First-principles data

In experiments on unstrained TiO2 (rutile, P42/mnm), the highest zone-centre phonon is 826 cm⁻¹ (Raman-active B2g mode). With WC, we obtain for rutile TiO2 in P42/mnm (+1.5% biaxial strain in the (001) plane) (remark: without LO-TO splitting) a top optical phonon of 777 cm⁻¹. Experimentally, GaSb (F-43m) has a highest zone-centre phonon of 225.6 cm⁻¹ (zinc blende, Raman scattering). With MACE-MPA-0 (machine-learned potential), we obtain for zinc-blende GaSb in F-43m (remark: without LO-TO splitting) a top optical phonon of 199 cm⁻¹. With r²SCAN, we obtain for WRe in Cmmm (ε_biax = -1% in the (100) plane) (remark: without LO-TO splitting) a top optical phonon of 207 cm⁻¹. Calculations on TiW in Cmmm with PET-MAD-S 1.6 (machine-learned potential) (remark: without LO-TO splitting) yield a top optical phonon of 228 cm⁻¹. With SevenNet-l3i5+D3(BJ) (machine-learned potential), we obtain for LaH2F in P6/mmm (remark: without LO-TO splitting) a top optical phonon of 1507 cm⁻¹. Calculations on ZnHgI4 in P-4m2 with PET-OMat-S+D3(BJ) (machine-learned potential) (remark: without LO-TO splitting) yield a top optical phonon of 196 cm⁻¹. Calculations on a 2D slab of WMoTe4 (biaxially strained in plane by +2%) with SevenNet-l3i5 (machine-learned potential) (remark: without LO-TO splitting) yield a top optical phonon of 256 cm⁻¹. Calculations on CoPtNi in I4mm with PET-OMat-S (machine-learned potential) (remark: without LO-TO splitting) yield a top optical phonon of 257 cm⁻¹.